Simulation summary

formula & space group & case & functional & remark & result & measured \\
\hline
CuHg2AlTe4 & Pmn21 & - & r2SCAN+rVV10 & - & V/N 31 Å³/atom & - \\
magnesium mercury cadmium selenide (Mg$_{2}$HgCdSe$_{4}$) & I-42m, No. 121 & (102) facet & DFT-r2SCAN & on (102), next to Cd and Se & r2SCAN E$_{act}$ for H$_{2}$_ads dissociation 1.48 eV; activation barrier E$_{a}$ for dissociative adsorption of H$_{2}$(g) calculated with the r2SCAN functional 1.36 eV; E$_{FS}$(H$_{2}$ dissociation, adjacent fragments, r²SCAN) 1.01 eV; transition-state (TS) energy for H$_{2}$ splitting at the r2SCAN level 1.36 eV & - \\
Mg16Ga7AlP8N32 & Cm & - & r2SCANh & - & formation energy per atom -1.0 eV per atom & - \\
Ti$_{2}$GeSi & P2$_{1}$/m, No. 11 & compare: elements & RPBE & - & GGA-RPBE atomic volume 15.92 Å³/atom; RPBE enthalpy of formation ΔH$_{f}$ at 0 K -0.645 eV per atom & - \\
hexagonal praseodymium trihydroxide & - & neutral missing Pr atom & DFT-r2SCAN & 4f moments left out & net magnetic moment of the vacancy supercell relative to the pristine supercell 1 μ_B & - \\
Mn$_{2}$SiS$_{4}$ olivine & - & - & DFT-r2SCAN & - & V/N 20 Å³/atom & volume = 20.00 Å³/atom (diffraction) \\
ZnAlSbTe & R3m, No. 160 & - & r2SCAN+rVV10 & - & shear elastic modulus 28 GPa; modulus of elasticity 72 GPa & - \\
sodium gold sulfide (NaAu$_{31}$S$_{16}$) & R-3m, No. 166 & (01-12) facet & DFT-r2SCAN & may be polar & surface formation energy 0.7 J/m² & - \\